Calculated properties

With r2SCAN, we obtain for Sr2Sc2B4O11 (P-1) a magnetic moment per atom of 0.0 μ_B/atom.
With r2SCAN, we obtain for Bi2O3 (Pnma, No. 62) (spin-unpolarized) a mass per unit volume of 8.40 g/cc and a cohesive energy Ec of 3.84 eV/atom. When Bi2O3 (P21/c) is measured, the cohesive energy is 3.61 eV per atom (heats of formation). When Bi2O3 (α (bismite), P21/c) is measured, the density is 9.371 g/cm³ (X-ray).
With r2SCAN, we obtain for Co2Mn3Ge5 (P-3m1, No. 164) a V/N of 15 Å^3/atom.
With r2SCAN+D4, we obtain for Bi2PoTeS (P21/m, No. 11) a mass per unit volume of 7.98 g/cc and an E_hull (compound itself excluded from the hull) of -2 meV/atom.
With r2SCAN, we obtain for Sr2Gd2O5 (P-3m1) a maximum magnetic moment on an individual atom of 6.83 μ_B, a magnetisation μ0M of 0.00 T and an energy of the lowest non-ferromagnetic order relative to the ferromagnetic state of -5 meV per magnetic atom.
With r2SCAN, we obtain for Sn4Mn8Nb3Ta (Pm-3m, No. 221) a B0 of 118 GPa.
With r2SCAN+rVV10, we obtain for LaS2 (P4/nmm) (no spin) a V/N of 22 Å^3/atom. Experiment gives LaS2 (Pnma) a volume of 22.93 Å³/atom (diffraction).
With r2SCAN+U, we obtain for CoRh3O6 (C2) a ΔEf of -1.0 eV/atom.
Calculations on AuCu3Cs4Te14Se2 (P1, No. 1) with DD-r2SCANH with spin-orbit coupling yield an Eg^dir − Eg (DD-r2SCANH) of 0.05 eV.
Calculations on Mn3CuLiTe4 (Pna21, No. 33) with r2SCAN yield a V/N of 24 Å^3/atom.
Calculations on MnPd (P21/c) with r2SCAN yield a ΔEf of -0.4 eV/atom.
With r2SCAN, we obtain for a VSiO3(0001) slab (R-3, No. 148) an ionization energy of 3.0 eV.